Calculated properties

monoclinic Zn2MoO4(SeO3) (P2_1) by GGA-PBEsol -> length of lattice vector a 5.133 Å, lattice parameter b 8.373 Å, cell parameter along the c axis 7.219 Å, crystallographic angle β 99.48 °
rutile-type ruthenium oxide by HSE -> length of lattice vector a 4.499 Å, cell parameter along the c axis 3.095 Å [lab value: a = 4.51, c = 3.11 Å (tetragonal)]
trigonal Rb3Sb2Br9 (P-3m1) by DFT-LDA -> length of lattice vector a 7.535 Å, cell parameter along the c axis 9.415 Å [lab value: a = 7.939, c = 9.718 Å (diffraction)]
1T-vanadous chloride by SCAN -> length of lattice vector a 3.572 Å, cell parameter along the c axis 6.004 Å [lab value: a = 3.601, c = 5.835 Å (CdI2 type)]
tetragonal Li2PbGeS4 (I-42m) by r²SCANh -> length of lattice vector a 6.517 Å, cell parameter along the c axis 7.841 Å [lab value: a = 6.522, c = 7.76 Å]
antifluorite dipotassium sulfide by rev-vdW-DF2 -> length of lattice vector a 7.370 Å [lab value: a = 7.406 Å (anti-fluorite, 298 K)]
orpiment (diarsenic trisulfide) by GGA-PBEsol -> length of lattice vector a 4.052 Å, lattice parameter b 9.502 Å, cell parameter along the c axis 12.159 Å, crystallographic angle β 108.98 ° [lab value: a = 4.263, b = 9.606, c = 12.184 Å (monoclinic alpha (orpiment), 300 K, P21/c setting, synchrotron powder XRD, on the paper's own axes)]
portlandite hydrated lime by revPBE -> length of lattice vector a 3.676 Å, cell parameter along the c axis 5.498 Å [lab value: a = 3.593 Å (portlandite, cadmium iodide type)]
caesium silver bismuth chloride double perovskite by BLYP -> length of lattice vector a 11.202 Å [lab value: a = 10.751 Å (single crystal, 293 K, single-crystal X-ray diffraction)]
hausmannite (trimanganese tetroxide) by r²SCAN0 -> length of lattice vector a 5.738 Å, cell parameter along the c axis 9.423 Å [lab value: a = 5.75, c = 9.42 Å (tetragonal)]
altaite (lead monotelluride) by MS2 -> length of lattice vector a 6.444 Å [lab value: a = 6.44 Å (300 K)]
Na2Mg(CO3)2 (R-3) by optB88-vdW -> length of lattice vector a 4.952 Å, cell parameter along the c axis 16.307 Å [lab value: a = 4.938, c = 16.388 Å (298 K, synchrotron powder XRD)]
monoclinic Pb7O4(BO3)Br3 (C2/c) by vdW-DF-cx -> length of lattice vector a 16.075 Å, lattice parameter b 8.954 Å, cell parameter along the c axis 21.186 Å, crystallographic angle β 96.93 °
hexagonal tungsten tetraboride (WB4) (P6_3/mmc) by r²SCANh -> length of lattice vector a 2.945 Å, cell parameter along the c axis 10.931 Å
Heusler Ni2TiGa (Fm-3m) by vdW-DF-cx -> length of lattice vector a 5.825 Å [lab value: a = 5.88 Å (diffraction)]
C14 CaMg2 by rev-vdW-DF2 -> length of lattice vector a 6.217 Å, cell parameter along the c axis 9.957 Å [lab value: a = 6.23 Å (hP12)]
diopside (calcium magnesium disilicate) by HSE -> length of lattice vector a 9.788 Å, lattice parameter b 8.942 Å, cell parameter along the c axis 5.273 Å, crystallographic angle β 106.31 ° [lab value: a = 9.747, b = 8.932, c = 5.249 Å (powder XRD, on the paper's own axes)]
Co2MnGe (Fm-3m) by HSE06+D3 -> length of lattice vector a 5.645 Å [lab value: a = 5.75 Å (polycrystal, X-ray diffraction)]
NiSO4·H2O (C2/c) by vdW-DF2 -> length of lattice vector a 6.981 Å, lattice parameter b 7.760 Å, cell parameter along the c axis 7.584 Å, crystallographic angle β 116.87 ° [lab value: a = 6.829, b = 7.605, c = 7.463 Å (monoclinic kieserite type (alpha), single crystal, 293 K, C2/c setting, single-crystal XRD, on the paper's own axes)]
monoclinic indium tribromide (InBr3) (C2/m) by BEEF-vdW -> length of lattice vector a 6.956 Å, lattice parameter b 12.036 Å, cell parameter along the c axis 7.102 Å, crystallographic angle β 108.66 ° [lab value: a = 6.646, b = 11.641, c = 6.633 Å (diffraction, on the paper's own axes)]
hexagonal trilithium nitride (Li3N) (P6/mmm) by BLYP -> length of lattice vector a 3.642 Å, cell parameter along the c axis 3.871 Å [lab value: a = 3.665, c = 3.89 Å (Li3N type, hP4)]
hexagonal lutetium silicide (Lu5Si3) (P6_3/mcm) by DFT-LDA -> length of lattice vector a 8.042 Å, cell parameter along the c axis 5.973 Å [lab value: a = 8.21, c = 6.14 Å (Mn5Si3 type)]
antifluorite dimagnesium stannide (Fm-3m) by HSEsol -> length of lattice vector a 6.720 Å [lab value: a = 6.762 Å (antifluorite)]
tetragonal barium copper sulfide fluoride (BaCuSF) (P4/nmm) by GGA-PBEsol -> length of lattice vector a 4.037 Å, cell parameter along the c axis 8.955 Å [lab value: a = 4.123, c = 9.033 Å]
orthorhombic strontium diazide (Sr(N3)2) (Fddd) by HSE06+D3 -> length of lattice vector a 6.093 Å, lattice parameter b 11.513 Å, cell parameter along the c axis 11.712 Å [lab value: a = 6.12, b = 11.546, c = 11.826 Å (single crystal, single-crystal X-ray diffraction, on the paper's own axes)]
Cu2ZnSnS4 (I-4) by PBE0 -> length of lattice vector a 5.450 Å, cell parameter along the c axis 10.856 Å [lab value: a = 5.427, c = 10.848 Å (kesterite, X-ray diffraction)]
monoclinic KCu4AsS4 (P2_1) by r²SCAN+D4 -> length of lattice vector a 6.452 Å, lattice parameter b 6.342 Å, cell parameter along the c axis 9.507 Å, crystallographic angle β 102.63 °
tetragonal Pd-Pb compound PdPb2 (I4/mcm) by SCAN -> length of lattice vector a 6.888 Å, cell parameter along the c axis 5.904 Å [lab value: a = 6.849, c = 5.833 Å (CuAl2 type, X-ray diffraction)]
hexagonal ytterbium nickel phosphide (Yb2Ni12P7) (P-6) by B3LYP -> length of lattice vector a 9.128 Å, cell parameter along the c axis 3.704 Å [lab value: a = 9.051, c = 3.658 Å (diffraction)]
cubic thallous chloride (TlCl) (Pm-3m) by PBE0 -> length of lattice vector a 3.875 Å [lab value: a = 3.84 Å (CsCl type, 298 K)]
caesium silver bismuth bromide double perovskite by r²SCAN -> length of lattice vector a 11.344 Å [lab value: a = 11.271 Å (double perovskite)]
C15 ScIr2 (Fd-3m) by rVV10 -> length of lattice vector a 7.467 Å [lab value: a = 7.348 Å (C15)]